First-principles data

- tetragonal Cu2AgAsS4 [I-4, no. 82], (213)-oriented surface: r2SCAN+rVV10 (remark: may be polar) surface energy 0.51 J/m2
- orthorhombic SnAuMnNbSi [Cmc21, no. 36]: r²SCAN (remark: the magnetic order is undecided) net moment 0.76 μB/atom
- Hf2Te5 [Pmma]: r2SCAN+rVV10 density 7.14 g/cm³, energy above competing phases 107 meV/atom, cohesive energy 4.44 eV/atom
- orthorhombic Ga6Fe6Mn [Immm, no. 71]: r²SCAN net moment 1.31 μB/atom
- tetragonal W4B [P-4m2, no. 115]: r²SCAN net moment 0.00 μB/atom
- tetragonal Ge2SiO6 [P42/mnm, no. 136]: r²SCAN density 5.66 g/cm³, energy above competing phases 62 meV/atom, cohesive energy 5.43 eV/atom
- hexagonal Mg3As2 [P63/mmc, no. 194]: r2SCAN+rVV10 volume 23.8 Å³/atom; vs expt.: Mg3As2 (Pn-3m): volume 22.70 Å³/atom (diffraction)
- monoclinic Al5In4Be4LiSi6N20 [Pc, no. 7], (100)-oriented surface: r²SCAN (remark: may be polar) surface energy 2.22 J/m2
- monoclinic NbIn3S6 [C2/m, no. 12]: r2SCAN+rVV10 largest atomic moment 0.83 μB, magnetisation 0.00 T, size of the spin polarisation at Fermi level 0.00 %, lead of parallel spins over the best other order -38 meV per magnetic atom
- rhombohedral BaSb2Te4 [R-3m, no. 166]: HSEsol calculated least direct gap 0.64 eV, calculated band gap with spin-orbit coupling 0.36 eV, density 6.16 g/cm³, energy above competing phases 94 meV/atom
- tetragonal Mn2CrSr2P2O2 [I4/mmm, no. 139]: r²SCAN bulk modulus 74 GPa
- NiFe2O4 [C2/m], (121) surface: r2SCAN+U surface energy 1.63 J/m2